compound	symmetry	system	method	remark	result	expt.
LiI	P$\bar{3}$m1	-1% uniaxial deformation along [1$\bar{1}$00]	rev-vdW-DF2	without LO-TO splitting	maximum zone-center phonon frequency (no LO-TO splitting) 300 cm⁻¹	LiI (Fm-3m): highest zone-centre phonon = 144 cm⁻¹ (film, far-infrared transmission)
CaIrSn	P4/nmm	-	r2SCAN	-	N(E) within ~0.2 eV of E$_F$ 0.460 states/eV per atom	-
Ba$_2$TiPtO$_6$	Fm$\bar{3}$m	-	HSE06	-	calculated band gap 2.5 eV	-
CaInCrF$_6$	P312	-	r2SCAN	-	hole conductivity effective mass (directional harmonic mean) 2.037 m_0; polycrystalline shear modulus in the Voigt-Reuss-Hill approximation 9.03 GPa; Hill-averaged Young's modulus 24.81 GPa; elastic modulus C$_{11}$ 65.61 GPa; elastic modulus C$_{12}$ 48.50 GPa; elastic modulus C$_{13}$ 22.83 GPa	-